How well do first-principles methods describe Ba2BiInSe5 (Cmc21)?

Density: calculated: r²SCAN+rVV10 6.04 g/cm³; GGA-PBE 5.82 g/cm³; HSE 5.92 g/cm³; HSE06+D3 6.32 g/cm³; r²SCAN 5.9 g/cm³ | experiment: 6.049 g/cm³ (single crystal, 293 K, X-ray density, single-crystal X-ray diffraction)
Band gap: calculated: PBE0 2.45 eV; DD-r²SCANH with spin-orbit coupling, on the r²SCAN+rVV10 structure 1.93 eV; DFT-LDA 0.94 eV; CAM-B3LYP, on the r²SCAN+rVV10 structure 4.16 eV; AM05 1.06 eV; HSE06, on the r²SCAN+rVV10 structure 1.78 eV; GW (G0W0@r²SCAN) 2.08 eV; GGA-PBE 1.05 eV; HSE 1.79 eV; optB86b-vdW 0.98 eV; r²SCAN+D4 1.45 eV; revTPSS 1.18 eV; r²SCAN 1.45 eV; vdW-DF2 0.80 eV | experiment: 1.4 eV
Volume: calculated: PBE+D3 29.94 Å³/atom; r²SCAN 31.07 Å³/atom; HSE 30.95 Å³/atom; PBE0 30.92 Å³/atom; SCAN 30.9 Å³/atom; BEEF-vdW 32.23 Å³/atom; r²SCAN+rVV10 30.35 Å³/atom; vdW-DF3-opt2 30.21 Å³/atom; LAK 32.62 Å³/atom; rVV10 31.54 Å³/atom; GGA-PBE 31.49 Å³/atom; DFT-LDA 28.58 Å³/atom; AM05 30.18 Å³/atom; GGA-PBEsol 29.57 Å³/atom | experiment: 30.29 Å³/atom (293 K, diffraction)